PET-OMat-S (machine-learned potential) run on Ga3AsPN (#4) finished: formation energy from the elements = -0.32 eV per atom
r2SCAN run on ordered Hf0.75Zr0.25N (#221) finished: calculated density = 12.19 g/cm3, average nearest-neighbor distance = 2.265 Å, a = 4.530 Å, average distance between Zr and its 6 nearest neighbours = 2.265 Å, average distance between Hf and its 6 nearest neighbours = 2.265 Å
PBEsol+D3 run on Bi3SbSeTe5(010) slab (#8), 4.3 Å thin film finished: ionization potential (IP) = 4.56 eV
HSE06 run on chalcopyrite CuInSe2 (I-42d), (110) surface, 6.1 Å film finished: calculated VBM–CBM gap = 1.60 eV; vs observed: bulk CuInSe2 (chalcopyrite, I-42d): band gap 1.02 eV (approximate)
HSE06 run on BaI2 (#157), neutral V_I defect (11-fold site), 27-atom simulation cell finished: calculated largest energy gap near the Fermi level = 3.372 eV, calculated occupied-unoccupied gap = 0.354 eV, net spin magnetisation per cell = 1 μB, maximum site-projected spin moment = 0.014 μB
PBEsol run on GaAl2As3, (100) film, about 8 Å thick ({110} on the underlying cubic axes), with Sb for the outermost As finished: calculated smallest direct gap = 0.966 eV
rev-vdW-DF2 run on LaYO3 (P3m1), (11-20) surface, 7.6 Å film finished: electron affinity χ = 1.70 eV
PBEsol run on TaNb2MoAs8 (Cm) finished: a = 13.58 Å, b-axis lattice constant = 3.351 Å, lattice parameter c = 9.272 Å, angle between the a and c axes of the conventional cell = 97.14 deg
PBEsol run on TiMoN2 (#164) (remark: doubtful: it includes the strain energy of another functional's geometry) finished: formation energy from the elements = -1.20 eV per atom
PBEsol run on AuInGa (F-43m), Al substituting for In, 1 in 8 finished: a = 6.298 Å, doped-site bond distance d_avg, averaged over the 4 nearest neighbours = 2.582 Å, relative variation of the volume per atom = -1.765 %
rev-vdW-DF2 run on rhombohedral BN, nanosheet, 3-layer finished: calculated smallest direct gap = 4.402 eV; vs observed: BN (hexagonal (layered), P63/mmc): smallest direct gap 6.42 eV (film, 300 K, photocurrent excitation spectroscopy)
r2SCAN run on ordered Ga1.5Al0.5NP (#8), S_N defect (next to 4 Ga), 1 of 8 replaced finished: a = 11.74 Å, b-axis lattice constant = 3.600 Å, lattice parameter c = 6.129 Å, doped-site bond distance d_avg, averaged over the 4 nearest neighbours = 2.395 Å, relative variation of the volume per atom = 4.015 %
r2SCAN run on Fe2Co3Cu3 (#99), neutral V_Fe defect (next to 4 Co and 8 Cu), 32-atom simulation cell finished: DOS near E_F (about ±0.4 eV) = 0.675 states/eV per atom, spin polarization around the Fermi energy = -60.51 %, net spin magnetisation per cell = 41.43 μB, maximum site-projected spin moment = 2.980 μB
PET-OMat-S (machine-learned potential) run on Pt3In2(0001) slab (#194), 20.6 Å thin film finished: surface energy per unit area = 0.67 J m-2
WC run on ordered Mg0.25Zn0.75O(010) slab (#38), 7.9 Å thin film (remark: doubtful: it includes the strain energy of another functional's geometry) finished: surface energy per unit area = 2.90 J m-2
PBEsol run on RbSnCl3 (#11) finished: volume = 32.1 A^3/atom
PET-OMat-S (machine-learned potential) run on Fe3Co(100) slab (#51), 4.0 Å thin film finished: surface energy per unit area = 2.44 J m-2
optB88-vdW run on BaPtSb (#187), neutral V_Sb defect, vs. pure elements, 24 atoms/cell (remark: doubtful: it includes the strain energy of another functional's geometry) finished: ΔE_f = 2.55 eV
PBEsol run on ordered BaNCSI0.5Cl0.5 (#6) finished: electron band mass = 1.45 m_0
r2SCAN run on zinc-blende SiC(110) slab, 6.2-Å-thick slab passivated with hydrogen finished: ionization potential (IP) = 5.36 eV
PET-MAD-S 1.6+D3(BJ) (machine-learned potential) run on HfZr2Se6 (#148), nanosheet, 4-layer finished: cleavage energy = 0.34 J m-2
LDA run on MoGeSi (#107), neutral Ge_Mo defect, 27-atom simulation cell finished: DOS near E_F (about ±0.4 eV) = 0.272 states/eV per atom
PW91 run on ordered In0.5Al0.5P (#115), Cd_Al defect, 1 of 8 replaced (remark: doubtful: it includes the strain energy of another functional's geometry) finished: energy of substitution = 1.85 eV
PBEsol run on SnGe (R-3m) finished: a = 4.322 Å, lattice parameter c = 21.17 Å, calculated density = 5.568 g/cm3, average nearest-neighbor distance = 2.556 Å, smallest separation between two non-hydrogen atoms = 2.465 Å